DFT results

We ran PBE on Cd2HgZnTe4 (space group C2) and found that its volume is 34.6 Å³ per atom. We ran r2SCAN on In2Ga2As3Sb (space group Amm2) and found that its volume is 27.1 Å³ per atom. We ran PBEsol on WP2 (space group Cmc21) and found that its volume is 14.5 Å³ per atom. In experiments on it, the volume is 14.64 Å³/atom (diffraction). We ran PBEsol on Al2PSb (space group Pmm2) and found that its volume is 24.5 Å³ per atom. When hafnium titanate (space group P2/c) is calculated with PBE, the volume is 12.9 Å³ per atom. When titanium orthosilicate (space group P2) is calculated with rigid-ion Morse (force field), the volume is 15.5 Å³ per atom. When In2Ga2AsN3 (space group Fmm2) is calculated with PBEsol, the volume is 15.8 Å³ per atom. When Co2Ni3Si10 (space group Immm) is calculated with PET-OMat-S (machine-learned potential), the volume is 13.0 Å³ per atom. When alpha-tin(II) oxide (space group P4/nmm) is calculated with PBE+D3(BJ), the volume is 17.3 Å³ per atom. As measured, it has a volume of 17.48 Å³/atom (diffraction). When Mg2SnZnO4 (space group Cmmm) is calculated with PBEsol, the volume is 11.4 Å³ per atom. We ran PBE on IrTeSe (space group Cm) and found that its volume is 22.3 Å³ per atom. When 3C-metallic silver is calculated with SCC-DFTB (tight binding), the volume is 19.3 Å³ per atom. Measurements on it find a volume of 16.87 Å³/atom (diffraction). When VSnH (space group P-6m2) is calculated with PBEsol, the volume is 12.3 Å³ per atom. When Ru3NiPt2Al6 (space group Cmmm) is calculated with MACE-MPA-0 (machine-learned potential), the volume is 13.6 Å³ per atom. When CrMoN2 (space group Pmm2) is calculated with LDA (remark: doubtful), the volume is 8.8 Å³ per atom. When HfTaTi2O8 (space group C2/m) is calculated with SevenNet-0 (machine-learned potential), the volume is 11.6 Å³ per atom. We ran PBE+D3(BJ) on CdAs2 (space group I4122) and found that its volume is 24.7 Å³ per atom. We ran PBE on Li2AgAl (space group F-43m) and found that its volume is 15.9 Å³ per atom. Experimentally, it has a volume of 16.00 Å³/atom (diffraction). When Ga3PAs2 (space group Cm) is calculated with PET-OMAD-S (machine-learned potential), the volume is 21.8 Å³ per atom. We ran LDA on titanium(IV) oxide-II (space group Pbcn) and found that its volume is 9.9 Å³ per atom. Experimentally, TiO2 (P42/mnm) has a volume of 10.39 Å³/atom (diffraction). When Pb2TeS (space group P4/mmm) is calculated with r2SCAN, the volume is 31.1 Å³ per atom. When Sn4SSeTe2 (space group P-1) is calculated with r2SCAN, the volume is 28.7 Å³ per atom. When TlAsCl4 (space group Cmmm) is calculated with AM05, the volume is 31.2 Å³ per atom. We ran r²SCAN+D3(BJ)-ATM on antifluorite Rb2Se (space group Fm-3m) and found that its volume is 42.5 Å³ per atom. Measurements on it find a volume of 42.97 Å³/atom (diffraction).